vdW-DF2 run on BaO4 in C2/c finished: ΔEf = -1.55 eV atom⁻¹
r2SCAN50 run on Li₂CdSiSe₄ in I4̄, -2.4% uniaxial strain along [100] finished: calculated bandgap energy = 5.86 eV
B3LYP run on CsAgMgTe₂ in I4̄m2, -1.5% uniaxial strain along [100] finished: calculated bandgap energy = 2.87 eV
PBEsol+D3(BJ) run on 3C-aluminum nitride, +3% uniaxial strain along [001] finished: total energy per atom referenced to zero strain = 5.129 meV atom⁻¹, uniaxial normal stress (compression negative) = 5.756 GPa
r2SCAN run on W2IrRh in P4/mmm finished: compression modulus = 338 GPa
HSE06 run on Hg3Zn4S7 in I-4m2 finished: calculated bandgap energy = 1.75 eV
PBEsol run on Ca₃SeO₆ in R3̄ finished: average volume per atom = 12.1 Å3/atom
PBEsol run on LaPtGe in Fdd2 finished: DOS within ~0.4 eV of EF = 0.668 states/eV per atom, highest phonon frequency at q = 0 for the cell used in the calculation = 236.5 1/cm
r2SCAN run on ScInAlN₃ in P3̄m1 finished: me* = 0.47 m₀
LDA run on AgNCO in Cmcm, +1% biaxial strain in the (100) plane (remark: doubtful: it relaxed to a cell whose proportions differ from the given one's by over 8%; without LO-TO splitting) finished: highest-frequency Γ mode without LO–TO splitting = 2178 1/cm
HISS run on yttrium niobate in P2/c, +2.4% uniaxial strain along [100] finished: wavenumber of the lowest-lying optical phonon at the Brillouin zone centre (negative if imaginary) = 148.6 1/cm
TASK run on Rb2NaScCl6 in Fm-3m finished: energy at which optical absorption first reaches 10 per micrometre = 5.418 eV, optical reflectivity at a wavelength of 589 nm = 5.423 %, n at 589 nm = 1.607, absorption index k at 589 nm = 0.000, n at 193 nm = 1.501, absorption index k at 193 nm = 0.027
PBEsol run on antiperovskite Mn₃ZnN in Pm3̄m finished: net magnetic moment μ = 0.76 Bohr magnetons per atom
PET-MAD-S 1.6 (machine-learned potential) run on LiBrF₄ in I4̄ (remark: doubtful: it relaxed to a cell whose proportions differ from the given one's by over 8%; without LO-TO splitting) finished: highest-frequency Γ mode without LO–TO splitting = 533 1/cm
PET-OMat-S (machine-learned potential) run on MgZnSi₂As₄ in Pc finished: average volume per atom = 23.2 Å3/atom
optB86b-vdW run on ScAuZn2 in I4/mmm, on the lattice of ScIrZn2 finished: calculated bandgap energy = 0.00 eV
MS2 run on fluorite-type iron disilicide, +3.6% biaxial strain in the (001) plane, other dimensions held finished: calculated bandgap energy = 0.00 eV; vs measured: unstrained FeSi2 (β, Cmce): band gap = 0.85 eV (direct, approximate)
LDA run on KAuICl in R3m finished: calculated bandgap energy = 2.80 eV
r2SCAN run on YIrPO in P4/nmm finished: ΔEf = -2.17 eV atom⁻¹
SevenNet-0 (machine-learned potential) run on Ta₅Cr in P3̄m1 finished: compression modulus = 187 GPa
PBEsol run on Mg₂ZnAs₂ in P3m1 finished: ΔEf = -0.46 eV atom⁻¹
MACE-MPA-0 (machine-learned potential) run on AuGaTe₂ in I4̄2d (remark: without LO-TO splitting) finished: highest-frequency Γ mode without LO–TO splitting = 181 1/cm
SevenNet-0+D3(BJ) (machine-learned potential) run on Sn3GeS2Se6 in P3m1, +2.4% uniaxial strain along [1-100] (remark: without LO-TO splitting) finished: highest-frequency Γ mode without LO–TO splitting = 272 1/cm
revTPSS run on inverse perovskite Ba₃PbO in Pm3̄m finished: average volume per atom = 32.7 Å3/atom; vs measured: volume = 32.54 Å³/atom (diffraction)